Benchmark for SrIr2B2 (Fddd)

Volume: calculated: PET-OMAD-S (machine-learned potential) 15.04 Å³/atom; DFT-PBE 15.49 Å³/atom; DFT-r2SCAN 15.29 Å³/atom; DFT-PBEsol 15.07 Å³/atom; DFT-HSE06 15.14 Å³/atom; r2SCAN+SOC 15.26 Å³/atom; PET-OMat-S (machine-learned potential) 15.59 Å³/atom; MACE-MPA-0 (machine-learned potential) 15.74 Å³/atom; SevenNet-l3i5 (machine-learned potential) 15.59 Å³/atom; rMS-RPBEl 15.41 Å³/atom; DFT (LDA) 14.9 Å³/atom; HSE12s 15.05 Å³/atom | lab: 15.19 Å³/atom (diffraction)